DFT results

formula & space group & case & measured & method & remark & result \\
\hline
FeAg & #123 & at the lattice parameters of FePt & - & DFT (PBE) & - & K$_{0}$ 171 GPa \\
MgSnBr$_{6}$ & - & 2D slab & - & r2SCAN meta-GGA & - & conduction band minimum below the vacuum level 5.24 eV \\
TaSTe & #216 & at the lattice parameters of ReSTe & - & SevenNet-0 (machine-learned potential) & without LO-TO splitting & highest-frequency Γ mode without LO–TO splitting 348 cm⁻¹ \\
HfTi3O8 & C2/m & -2% biaxial strain in the (100) plane & - & DFT (PBEsol) & doubtful & CBM effective mass 0.86 m₀ \\
WMoRuO$_{9}$ & #99 & - & - & SevenNet-0 (machine-learned potential) & - & lowest optical-branch frequency at the BZ center (negative for an imaginary mode) -191.9 cm⁻¹ \\
L10 AuCu & - & under biaxial strain of +1% in the (001) plane & unstrained AuCu (P4/mmm): volume 14.39 Å³/atom (diffraction) & EAM (force field) & - & V/N 14.2 A^3/atom \\
TiHfO4 & Cmmm & - & - & DFT (PBEsol) & - & computed direct band gap 2.256 eV \\
Al$_{4}$AsN$_{3}$ & #8 & - & - & DFT (PBEsol) & - & V/N 13.0 A^3/atom \\